Calculated properties

## spinel MnO4V2
PBE0 results
calculated E_gap: 3.3 eV

## orthorhombic CsO3V (#57)
LDA results
calculated E_gap: 3.1 eV
experiment: optical gap = 3.4 eV (approximate absorption edge)

## LiIO3 (P63)
r²SCAN0 results
calculated E_gap: 6.5 eV
experiment: band gap = 4.37 eV (298 K)

## Ta3N5 (Cmcm)
HSE06+D3 results
calculated E_gap: 2.3 eV

## orthorhombic BaHgS2 (#26), geometry: r2SCAN-rVV10
HSE06 results
calculated E_gap: 2.0 eV

## defect chalcopyrite Ga2HgSe4, geometry: r2SCAN-rVV10
TASK results
calculated E_gap: 2.0 eV
experiment: band gap = 1.95 eV (single crystal, photoelectric measurements)

## BaSn2S5 (Pccn), on the r2SCAN+rVV10 structure
DD-RSH-CAM with spin-orbit coupling results
calculated E_gap: 2.9 eV
experiment: BaSn2S5 (orthorhombic): band gap = 2.35 eV (single crystal, approximate value)

## tetragonal DyO4V (#141)
LDA results
remark: 4f levels left out
calculated E_gap: 2.9 eV
experiment: band gap = 3.72 eV (powder, diffuse reflectance)

## tetragonal Ba4Ga5LiSe12 (#114), geometry: r2SCAN-rVV10
HSE06 with spin-orbit coupling results
calculated E_gap: 2.8 eV

## CdCl2-type Cl2Co
rev-vdW-DF2 results
calculated E_gap: 0.2 eV
experiment: optical gap = 3.35 eV (single crystal, charge-transfer absorption edge)

## hexagonal Mo3O8Zn2 (#186), structure from r2SCAN with a Hubbard U correction
PBE0 results
calculated E_gap: 3.7 eV
experiment: band gap = 1.75 eV (polar hexagonal A2Mo3O8 (kamiokite type), single crystal, optical transmittance)

## orthorhombic CsGdHgSe3 (#63)
vdW-DF-cx results
calculated E_gap: 1.3 eV
experiment: band gap = 2.53 eV (orthorhombic, single crystal, (001) face)

## orthorhombic AgRb2S4V (#70)
r²SCANh results
calculated E_gap: 2.3 eV

## chalcopyrite CuInS2 (I-42d)
r²SCAN0 results
calculated E_gap: 2.2 eV
experiment: band gap = 1.55 eV (chalcopyrite, single crystal, optical absorption)

## monoclinic LaO4P (#14)
r²SCAN+D4 results
calculated E_gap: 5.4 eV
experiment: band gap = 8.7 eV

## cubic AsB (#216), structure from r2SCAN relaxation
evGW0 results
calculated E_gap: 2.1 eV
experiment: band gap = 1.8 eV (approximate value)

## monoclinic CuIn3K2Se6 (#15)
GGA-PBEsol results
calculated E_gap: 0.7 eV

## Heusler HfRu2Sn (#225)
PBE+D3 results
calculated E_gap: 0.0 eV

## monoclinic ClI (#14)
r²SCAN+rVV10, corrected for spin-orbit coupling results
calculated E_gap: 1.8 eV

## monoclinic Se3Zr (#11), geometry: r2SCAN-rVV10
G0W0 from r²SCAN, plus r²SCAN's shift by spin-orbit coupling results
calculated E_gap: 1.2 eV
experiment: optical gap = 1.2 eV (Se3Zr type, optical absorption)

## Al2Co3O12Si3 garnet
B3LYP results
calculated E_gap: 4.8 eV

## orthorhombic NdO3Sc (#62), structure from r2SCAN relaxation
r²SCAN0 results
remark: 4f levels left out
calculated E_gap: 7.3 eV
experiment: NdO3Sc (Pnma): band gap = 5.52 eV (film, ellipsometry)

## CdSc2S4 (Fd-3m), on the r2SCAN structure
G0W0 from HSE06 results
calculated E_gap: 2.7 eV
experiment: optical gap = 2.3 eV (spinel, optical absorption)

## rutile F2Mg (#136), structure from r2SCAN relaxation
r²SCAN0 results
calculated E_gap: 10.8 eV
experiment: optical gap = 11.8 eV (single crystal)

## monoclinic MoO7TeZn2 (#4), structure from r2SCAN relaxation
HSE06 results
calculated E_gap: 4.8 eV

## monoclinic AsK3S11Ta2 (#9), structure from r2SCAN relaxation
CAM-B3LYP results
calculated E_gap: 5.6 eV
experiment: optical gap = 2.21 eV (powder, electronic absorption spectroscopy)

## CdCl2-type NiI2 (R-3m)
HSE06, corrected for spin-orbit coupling results
calculated E_gap: 2.1 eV
experiment: optical gap = 1.25 eV (charge-transfer gap)

## orthorhombic perovskite O3ScSm, structure from r2SCAN relaxation
G0W0 from r²SCAN results
remark: 4f levels left out
calculated E_gap: 7.0 eV
experiment: O3ScSm (Pnma): band gap = 5.55 eV (film, ellipsometry)

## PbCrO4 (P21/c)
HSE06+D3 results
remark: D3 may have made this false
calculated E_gap: 2.9 eV
experiment: band gap = 2.3 eV

## cubic KO3Ta, structure from r2SCAN relaxation
PBEsol with its own U and V results
calculated E_gap: 2.8 eV
experiment: band gap = 3.4 eV

## Th3P4-type N4Zr3, structure from r2SCAN relaxation
CAM-B3LYP results
calculated E_gap: 4.4 eV
experiment: band gap = 1.6 eV (cubic (c-N4Zr3))

## monoclinic Br2Hg3Se2 (#12)
r²SCANh results
calculated E_gap: 2.4 eV
experiment: band gap = 2.22 eV (direct)